With GGA-PBE, we obtain for bct tin [I4/mmm] an electronic DOS in a window of about ±0.4 eV centered on the Fermi energy of 0.540 states/eV per atom.

With r²SCAN, we obtain for hcp scandium ([0001] axis strained uniaxially by -4.5%) an atomic volume of 24.2 Å³/atom. In the lab, unstrained Sc (P63/mmc) shows a volume of 25.00 Å³/atom (diffraction).

Calculations on Pb (metallic lead) [I4<sub>1</sub>/amd] with PW91 (remark: doubtful) yield a ⟨v<sub>F</sub>⟩ of 11.09 10⁵ m/s.

With GGA-PBEsol, we obtain for elpasolite Cs2NaScF6 [Fm-3m] an isotropic Poisson ratio (VRH) of 0.274, a polycrystalline longitudinal sound velocity of 3.936 km/s, a v<sub>t</sub> (polycrystal) of 2.197 km/s and a Debye temperature from elastic constants of 283.2 K.

With r²SCAN, we obtain for cooperite (platinum monosulfide) ([001] axis strained uniaxially by +3%) a cell length a of 3.448 Å, a unit cell dimension c of 6.295 Å, a density ρ of 10.08 g/cm3, an avg. NN distance r<sub>NN</sub> of 2.334 Å, a minimum first-shell coordination distance d<sub>min</sub> of S of 2.334 Å and a distance from sulfur to the furthest atom in its first coordination sphere of 2.334 Å. Measurements on unstrained PtS (cooperite, P42/mmc) find a density of 10.254 g/cm³ (298 K, X-ray diffraction). Measurements on unstrained PtS (tetragonal, B17, P42/mmc) find a = 3.469, c = 6.109 Å.

With GGA-PBEsol, we obtain for PdW<sub>2</sub>B<sub>2</sub> [Immm] (using the W<sub>2</sub>CoB<sub>2</sub> cell parameters) a total EPC strength λ of 0.307 and an electron MFP at 300 K of 8.564 nm.

With MACE-MPA-0 (machine-learned potential), we obtain for ZrTaB2 [P4/mmm] a bulk modulus K of 223 GPa.

With GGA-PBEsol, we obtain for half-Heusler lithium magnesium nitride a density ρ of 2.455 g/cm3, an avg. NN distance r<sub>NN</sub> of 2.150 Å, a cell length a of 4.965 Å and a mean distance d<sub>avg</sub> of the 4 nearest atoms from the Mg site of 2.150 Å. In the lab, it shows a = 4.995 Å (MgAgAs type). In the lab, LiMgN (antifluorite type) shows a density of 2.41 g/cm³.

Calculations on zinc-blende gallium(III) arsenide [F-43m] with PBE+D4 yield an atomic volume of 22.7 Å³/atom. In experiments on it, the volume is 22.59 Å³/atom (diffraction).

Calculations on cubic SrF2 [Fm-3m] (-3.6% biaxial strain in the (001) plane, other dimensions held) with r²SCAN yield a calculated bandgap of 7.96 eV.

Calculations on cubic zirconium monocarbide (+3% uniaxial deformation along [110], cell otherwise fixed) with GGA-PBEsol yield an avg. NN distance r<sub>NN</sub> of 2.334 Å, a minimum first-shell coordination distance d<sub>min</sub> of Zr of 2.334 Å and a distance from zirconium to the furthest atom in its first coordination sphere of 2.370 Å.

With HSE06@PBE, we obtain for Cd<sub>3</sub>BaF<sub>8</sub> [Pm-3m] a calculated bandgap of 5.44 eV.